DFT results

[LDA] ordered Ge₀.₂₅Si₀.₇₅O₂ in Pmmm: calculated E_gap = 4.27 eV
[r2SCAN] CuTa₃(111) slab in Pm-3m, d_slab = 9.3 Å: average DOS within approximately ±0.2 eV of the Fermi level = 1.129 states/eV per atom
[PET-MAD-S 1.6 (machine-learned potential)] Ag₄ScMg₃ in Im-3m: aggregate shear-wave velocity VS = 2.207 km s⁻¹, Debye temperature from elastic constants = 277.2 K
[PBEsol] ordered InP₀.₅Sb₀.₅ in P-4m2: unit-cell parameter a = 4.372 Å, unit-cell edge length c = 6.227 Å
[optB86b-vdW] Pd3Li3Al2 in Pmm2: average DOS within approximately ±0.4 eV of the Fermi level = 0.401 states/eV per atom
[PBE+D3(BJ)] SnO in Pmn2₁, two-dimensional (2D) nanosheet, 1-layer slab: E_vac − E_VBM = 5.40 eV; vs observed: SnO (P4/nmm): ionisation energy 4.65 eV (film, p-type, measured in air, photoelectron spectroscopy in air)
[PBE] ZrAs₂ in Pnma: unit-cell parameter a = 6.852 Å, unit-cell edge length b = 3.719 Å, unit-cell edge length c = 9.127 Å; vs observed: a = 6.796, b = 3.685, c = 9.021 Å (single crystal, 170 K, single-crystal X-ray diffraction, on the paper's own axes)
[r2SCAN+rVV10] PtNiAl2 in P21, (100) surface, 9.5 Å film (remark: doubtful: it includes the strain energy of another functional's geometry): γ_surf = 1.96 J/m2
[PBEsol] TiZrHf₅N₇ in R3m, bismuth replacing hafnium (site 5 of 5), 6.67% Bi-doped: average DOS within approximately ±0.4 eV of the Fermi level = 0.328 states/eV per atom
[PBEsol] rutile HfO2 in P42/mnm, (001) surface, 8.0 Å film: E_vac − E_CBM = 1.99 eV; vs observed: HfO2 (phase not stated): electron affinity 2.5 eV
[HSE06@PBE] wurtzite SiC(11-20) slab, H-capped slab of thickness 10.8 Å: calculated E_gap = 3.75 eV; vs observed: bulk SiC (2H, P63mc): band gap 3.2 eV
[PBE] M'-type TaYO₄(010) slab, d_slab = 11.1 Å: γ_surf = 0.58 J/m2